| Crystal | Space group | System | Functional | Result | observed |
|---|---|---|---|---|---|
| TaNaO₃ | No. 63 | (100) slab, film thickness 14.4 Å | PBEsol | theoretical minimum direct band gap 3.741 eV | bulk TaNaO3 (Pnma): optical gap 4.0 eV (at room temperature, from the onset of optical absorption) |
| BiZnMgSbN₄ | No. 119 | - | MACE-MPA-0 (machine-learned potential) | elastic modulus C44 60.07 GPa; maximum phonon frequency at Γ (simulation cell) 426.3 cm-1 | - |